At the DFT (PBEsol) level, GaBN2 (P3m1, #156) shows a cell parameter a of 2.873 angstrom, a unit cell dimension c of 4.784 angstrom, a calculated density of 5.269 g/cc, an average nearest-neighbor distance of 1.651 angstrom and a mean shortest distance from N to any other atom of 1.622 angstrom.

According to PBE+D3(BJ), PdTa2Se5 (Cmcm) has a cell parameter a of 3.495 angstrom, a b-axis length of 12.85 angstrom, a unit cell dimension c of 15.75 angstrom, a calculated density of 8.109 g/cc, an average nearest-neighbor distance of 2.552 angstrom and a mean interlayer spacing ⟨d⟩ of 6.423 angstrom.

According to DFT (PBEsol), NaN3 (C2/m) has a cell parameter a of 6.245 angstrom, a b-axis length of 3.666 angstrom, a unit cell dimension c of 5.353 angstrom, a calculated density of 1.860 g/cc, an average nearest-neighbor distance of 1.507 angstrom and a lattice angle β of the conventional cell of 108.7 deg. Experiment gives it a = 6.211, b = 3.658, c = 5.323 Å (on the paper's own axes). Experiment gives NaN3 (hexagonal, R-3m) a density of 1.846 g/cm³ (293 K).

At the rVV10 level, Se substituting for P in TiVP2Te6 (C2) (25% Se) shows a cell parameter a of 7.386 angstrom, a b-axis length of 11.57 angstrom, a unit cell dimension c of 7.414 angstrom, an average distance from the dopant site to its nearest neighbor of 2.377 angstrom and a relative change in volume per atom of 1.357 %.

According to r2SCAN meta-GGA, In at the Hg position (InHg) in HgKAs (P63/mmc, #194) (1 out of 8) has a cell parameter a of 4.593 angstrom, a unit cell dimension c of 9.924 angstrom, a mean dopant-site bond length (CN = 3) of 2.637 angstrom and a relative change in volume per atom of 1.116 %.

According to DFT (PBE), N at the O position (NO) (next to 4 Zn) in Zn2CdMgO4 (P3m1, #156) (1 out of 16) has a cell parameter a of 3.353 angstrom, a unit cell dimension c of 11.02 angstrom, a mean dopant-site bond length (CN = 4) of 1.988 angstrom and a relative change in volume per atom of -0.110 %.

According to DFT (PBEsol), Mg substituting for Al in delafossite CuAlO2 (R-3m) (under +0.8% of biaxial strain in the (0001) plane, 1 in 7) has a cell parameter a of 2.874 angstrom, a unit cell dimension c of 16.86 angstrom, a mean dopant-site bond length (CN = 6) of 2.030 angstrom and a relative change in volume per atom of -0.131 %.

At the DFT-LDA level, Co2NiGe2 (P3m1, #156) shows a cell parameter a of 3.829 angstrom, a unit cell dimension c of 4.791 angstrom, a calculated density of 8.784 g/cc, an average nearest-neighbor distance of 2.306 angstrom and a smallest interatomic separation of 2.217 angstrom.

According to DFT (PBE), a (0001) surface slab of NiRe3 (approximately 9 Å thick) has a cell parameter a of 5.407 angstrom, an average nearest-neighbor distance of 2.590 angstrom and a distance between the outermost atomic planes of 6.495 angstrom.

According to PBE+D3(BJ), substitutional Sb (SbSe) in trigonal elemental selenium (3.7% Sb doping) has a cell parameter a of 4.117 angstrom, a unit cell dimension c of 5.170 angstrom, a mean dopant-site bond length (CN = 2) of 2.674 angstrom and a relative change in volume per atom of 3.303 %.

At the r2SCAN meta-GGA level, Ti substituting for Sn in AgSnSe2 (R-3m) (14.3% Ti) shows a cell parameter a of 4.023 angstrom, a unit cell dimension c of 19.60 angstrom, a mean dopant-site bond length (CN = 6) of 2.625 angstrom and a relative change in volume per atom of -0.769 %.

According to DFT (PBEsol), ordered Ga0.2Al0.8Sb (R3m, #160) has a cell parameter a of 4.357 angstrom, a unit cell dimension c of 53.27 angstrom, a calculated density of 4.473 g/cc, an average nearest-neighbor distance of 2.664 angstrom and a smallest interatomic separation of 2.649 angstrom.

At the DFT (PBEsol) level, Mg at the Cu position (MgCu) (12-fold site) in cuprostibite (dicopper antimonide) (1 out of 16) shows a cell parameter a of 3.966 angstrom, a unit cell dimension c of 6.159 angstrom, a mean dopant-site bond length (CN = 12) of 2.747 angstrom and a relative change in volume per atom of 2.109 %.

According to r2SCAN meta-GGA, Si substituting for As in Nb2AsP (Imm2) (1 in 9) has a cell parameter a of 3.378 angstrom, a b-axis length of 3.420 angstrom, a unit cell dimension c of 11.59 angstrom, a mean dopant-site bond length (CN = 6) of 2.599 angstrom and a relative change in volume per atom of -0.207 %.

At the DFT (PBE) level, CsOs2O6 (I41/amd) shows a cell parameter a of 7.268 angstrom and a unit cell dimension c of 10.28 angstrom.

According to DFT (PBE), AlInSc2O6 (R3, #146) has a cell parameter a of 5.277 angstrom, a unit cell dimension c of 28.34 angstrom, a calculated density of 4.776 g/cc, an average nearest-neighbor distance of 1.997 angstrom and an average distance between In and its 6 nearest neighbours of 2.216 angstrom.

According to DFT (PBE), Mg2CdPI3 (P4/mmm) has a cell parameter a of 5.923 angstrom, a unit cell dimension c of 5.788 angstrom, a calculated density of 4.683 g/cc, an average nearest-neighbor distance of 2.904 angstrom and an average distance between I and its 4 nearest neighbours of 2.939 angstrom.

According to DFT (PBE), an isolated sheet of hafnium trisulphide has a cell parameter a of 3.619 angstrom, a b-axis length of 5.147 angstrom, an average nearest-neighbor distance of 2.348 angstrom, a distance between the outermost atomic planes of 5.892 angstrom and an average distance between Hf and its 8 nearest neighbours of 2.636 angstrom.

According to DFT (PBEsol), stannite CuZn2GaSe4 (I-42m) has a cell parameter a of 5.614 angstrom and a unit cell dimension c of 11.15 angstrom.

At the DFT (PBE) level, Nb substituting for Ta in ZrTaCN (R3m) (under +4.5% of biaxial strain in the (0001) plane, 25% Nb) shows a cell parameter a of 3.353 angstrom, a unit cell dimension c of 15.29 angstrom, a mean dopant-site bond length (CN = 6) of 2.305 angstrom and a relative change in volume per atom of 0.089 %.

According to DFT (PBEsol), TiInF4 (P-43m, #215) has a cell parameter a of 5.077 angstrom, a calculated density of 3.028 g/cc, an average nearest-neighbor distance of 1.972 angstrom and a smallest interatomic separation of 1.859 angstrom.

At the r2SCAN meta-GGA level, Si2CGe (P-4m2, #115) shows a cell parameter a of 3.457 angstrom and a unit cell dimension c of 5.047 angstrom.

At the DFT (PBEsol) level, Bi substituting for Nb in TaNbW2C4 (P3m1) (1 in 4) shows a cell parameter a of 3.112 angstrom, a unit cell dimension c of 10.63 angstrom, a mean dopant-site bond length (CN = 6) of 2.406 angstrom and a relative change in volume per atom of 3.060 %.

According to PBE+D3(BJ), Ta2W2S7Se (P3m1) has a cell parameter a of 3.243 angstrom and a unit cell dimension c of 24.26 angstrom.